* HfZr2TiN4 (space group Pmm2): PBEsol density of electronic states g(E) within roughly 0.2 eV on either side of the Fermi level 0.357 states/eV per atom
* NiTiCl6 (space group R3), +3% biaxial strain in the (0001) plane: rev-vdW-DF2 maximum local spin moment 1.400 μB, strain energy 6.163 meV per atom, average in-plane stress (σ$_{xx}$ + σ$_{yy}$)/2 (tensile > 0) 1.772 GPa
* hexagonal LaCu$_2$ (space group P6/mmm): PET-OMat-S (machine-learned potential) V/N 21 Å^3/atom; vs measured: volume 20.76 Å³/atom (diffraction)
* 2H-GaAs, +1.2% isotropic strain within the (0001) plane: PBE strain component in the direction normal to (0001) -0.390 %